Q: What does HSE06 give for CdHfN2 [P3m1]?
A: The cell volume per atom is 14 Å3/atom.

Q: What does rev-vdW-DF2 give for MgY2Te4 [R-3m]?
A: The cell volume per atom is 32 Å3/atom.

Q: What does r²SCAN give for In3GaTe3Se [Cm]?
A: The cell volume per atom is 28 Å3/atom.

Q: What does PBEsol give for InSe [I4/mmm] (-1% biaxial strain parallel to (110))?
A: The cell volume per atom is 24 Å3/atom.

Q: What does r²SCAN give for tetrataenite (NiFe)?
A: The cell volume per atom is 11 Å3/atom.
As measured, it has a volume of 11.49 Å³/atom (diffraction).

Q: What does r²SCAN give for Al7PSb6 [I-4m2]?
A: The cell volume per atom is 28 Å3/atom.

Q: What does r²SCAN give for Ca4Pt4AlCd [Pmmm]?
A: The cell volume per atom is 22 Å3/atom.

Task: estimate the MS-PBEl result for CrIr7 [Fm-3m].
Answer: cell volume per atom 14 Å3/atom

Q: What does MACE-MPA-0 (machine-learned potential) give for Zr2NiSi3 [Fmmm]?
A: The cell volume per atom is 16 Å3/atom.

Task: estimate the PBEsol result for FeCoNi2B4 [Pm] (+1.5% axial strain in the [100] direction).
Answer: cell volume per atom 8 Å3/atom

Q: What does MACE-MPA-0 (machine-learned potential) give for TiNbNi2Cu [Ama2]?
A: The cell volume per atom is 14 Å3/atom.

Q: What does rev-vdW-DF2 give for MgAl2SiO6 [P-3m1]?
A: The cell volume per atom is 10 Å3/atom.

Q: What does EAM (force field) give for ZrPtNi3Pd [R3m]?
A: The cell volume per atom is 14 Å3/atom.

Task: estimate the PBEsol result for La2NiVO6 [R-3].
Answer: cell volume per atom 12 Å3/atom

Q: What does PBEsol give for TlCdSbBr6 [P312]?
A: The cell volume per atom is 35 Å3/atom.

Task: estimate the r²SCAN result for Ta2NbIr3Ga3 [Amm2].
Answer: cell volume per atom 15 Å3/atom